Simulation summary

Si4Ge3Sn (P3m1), As substituting for Sn, 1 in 4
functional: r²SCAN
DOS near E_F (about ±0.4 eV): 0.130 states/eV per atom

C1b NiMnSb
functional: GGA-PBE
DOS near E_F (about ±0.4 eV): 0.297 states/eV per atom
spin polarization near E_F: 68.62 %
largest atomic spin magnetic moment: 3.687 μB
experiment: ordered moment = 3.85 μB (for Mn, XMCD sum rules)

Nb3MoN4 (Pmm2), neutral Mo vacancy, 32-atom cell
functional: GGA-PBE
DOS near E_F (about ±0.4 eV): 0.220 states/eV per atom

monoclinic SrZrNi₄P₄ (C2/m), neutral nickel-on-phosphorus antisite defect (site 1 of 2), supercell of 30 atoms
functional: r²SCAN
DOS near E_F (about ±0.4 eV): 0.449 states/eV per atom

MnGa₂S₄, bismuth substitutional on manganese in a sheet, substituted fraction x = 1/4
functional: DFT-LDA
DOS near E_F (about ±0.4 eV): 0.268 states/eV per atom
spin polarization near E_F: 10.23 %
M_tot per cell: 13.78 μB
largest atomic spin magnetic moment: 4.419 μB

tetragonal NaAlGe (P4/nmm)
functional: TPSS
DOS near E_F (about ±0.4 eV): 0.149 states/eV per atom

VCr (Pm-3m)
functional: GGA-PBEsol
DOS near E_F (about ±0.4 eV): 0.892 states/eV per atom
unscreened plasma energy averaged over polarisation directions: 7.502 eV
direction-averaged resistivity scaling figure of merit (ρ_0λ): 5.617 10⁻¹⁶ Ω m²

hexagonal close-packed Ru, neutral vacancy, supercell of 36 atoms
functional: GGA-PBEsol
DOS near E_F (about ±0.4 eV): 0.846 states/eV per atom